AlBN2 in R3m, at 3 GPa by TM -> volume 8.1 Å^3/atom
Ti3Pt3PbSi2 in Imm2 by r2SCAN meta-GGA -> mass per unit volume 10.12 g/cm3, ⟨d_NN⟩ 2.502 angstrom, lattice constant a 4.233 angstrom, unit cell dimension b 12.74 angstrom, c lattice constant 6.035 angstrom, mean bond length between the Pb site and its 10 nearest neighbours 2.910 angstrom
MnFeCoSi in F-43m by BEEF-vdW -> shear modulus (VRH average) 112.9 GPa, Young's modulus (Voigt–Reuss–Hill average) 290.3 GPa, C11 316.9 GPa, C12 180.0 GPa, C44 157.9 GPa, maximum spin magnetic moment on a single atom 2.671 Bohr magnetons [observed: ordered moment = 2.22 μB (polycrystal, for Mn, 295 K, XMCD sum rules)]
BiPTe2IBr in Pm by evGW@r²SCAN -> calculated energy gap 1.04 eV
CoGe2I6 in C2/m by rVV10 -> magnetization M 0.33 μB/atom
Ga4Pb in I4/m by optB88-vdW -> volume 22.9 Å^3/atom
Ca2GeSe3 in P-3m1, on the lattice of Ca2SnSe3 by r2SCAN meta-GGA -> ⟨d_NN⟩ 2.982 angstrom, mean bond length between the Ge site and its 6 nearest neighbours 2.944 angstrom
LiAuTe in F-43m by HSE06 hybrid DFT -> ΔH_f -0.65 eV per atom
YAgSeS in Cm by r2SCAN meta-GGA -> volume 24.8 Å^3/atom
SrZrPd2 in P4/mmm by rMS-RPBEl (remark: doubtful) -> avg. Fermi velocity v_F 4.140 10⁵ m/s
TiIn6 in Fm-3m by DFT (PBEsol) -> volume 23.6 Å^3/atom
SrNbNO2 in P4mm by SevenNet-l3i5 (machine-learned potential) -> volume 14.4 Å^3/atom
CsCuO in Cmcm by r2SCAN meta-GGA -> ΔH_f -1.09 eV per atom
MnCo2Sn in Fm-3m, +1.5% (001) biaxial strain by PET-OMat-S (machine-learned potential) -> minimum optical phonon frequency ω_min at the Γ point (imaginary modes negative) 192.7 1/cm
ordered SrZnInAl1.5Ga0.5 in C2, cell parameters taken from Sr2Zn2In2Cd3Ga by PET-OMat-S (machine-learned potential) (remark: without LO-TO splitting) -> highest Γ-point phonon frequency 247 1/cm
Sc2SbTe in R3m by r2SCAN meta-GGA -> ΔH_f -1.20 eV per atom
CaLa2CSn in P4/mmm by r2SCAN meta-GGA -> electronic density of states near the Fermi level (within about 0.4 eV) 0.274 states/eV per atom
ordered AlSi0.25Ge0.75P in Cm, -1% (001) biaxial strain by DFT (PBEsol) (remark: doubtful) -> one-third of the trace of the high-frequency dielectric tensor 11.06, isotropically averaged refractive index n(λ → ∞) 3.325
RbNaTe in P4/nmm by HSE06 hybrid DFT -> lattice constant a 5.179 angstrom, c lattice constant 8.413 angstrom, mass per unit volume 3.475 g/cm3, ⟨d_NN⟩ 3.338 angstrom
ordered K1.5Na0.5ZnSe2 in Cm by DFT-LDA -> ΔH_f -1.02 eV per atom
MgSc3Co2 in P4/mmm by PBEsol+DMFT -> max. long-lived d moment (PM state) 0.355 Bohr magnetons, largest unscreened (instantaneous) d-shell local moment 1.451 Bohr magnetons, ratio of the quasiparticle effective mass to the band mass 1.522
Ba2HfS2Te2 in I4/mmm by HSE06 hybrid DFT -> calculated lowest direct band-gap energy E_dir 0.837 eV
barium peroxide in Cmcm by HSE06 hybrid DFT (remark: doubtful: it relaxed to a cell whose proportions differ from the given one's by over 8%) -> minimum optical phonon frequency ω_min at the Γ point (imaginary modes negative) 93.60 1/cm
Cu2HgGeS3Se in Cm by DFT (PBEsol) -> ΔH_f -0.31 eV per atom
Au3Co2NiO6 in C2/m by DFT-LDA (remark: not the ground state) -> calculated energy gap 0.00 eV
Na2SnZrSe4 in P2/m by DFT (PBEsol) -> volume 24.3 Å^3/atom
zincite (zinc oxide), -1% (10-10) biaxial strain by HSE06 hybrid DFT -> volume 11.8 Å^3/atom [observed: unstrained ZnO (P63mc): volume = 11.90 Å³/atom (298 K, diffraction)]
Ba3CaS4 in P4/mmm, on the lattice of Ba3CaSe4 by DD-RSH-CAM -> calculated lowest direct band-gap energy E_dir 4.035 eV
CuNbO3 in C2/m by DFT (PBEsol) (remark: without LO-TO splitting) -> highest Γ-point phonon frequency 877 1/cm
ScAu5Si in P4/mmm by r2SCAN meta-GGA -> volume 18.1 Å^3/atom
ordered Hf0.5Zr0.5S2 in C2/m, uniaxial [010] strain of -1.5% by HSE12s -> calculated lowest direct band-gap energy E_dir 1.705 eV
Al4PBiSb2 in P-4m2 by MS2 -> calculated lowest direct band-gap energy E_dir 0.872 eV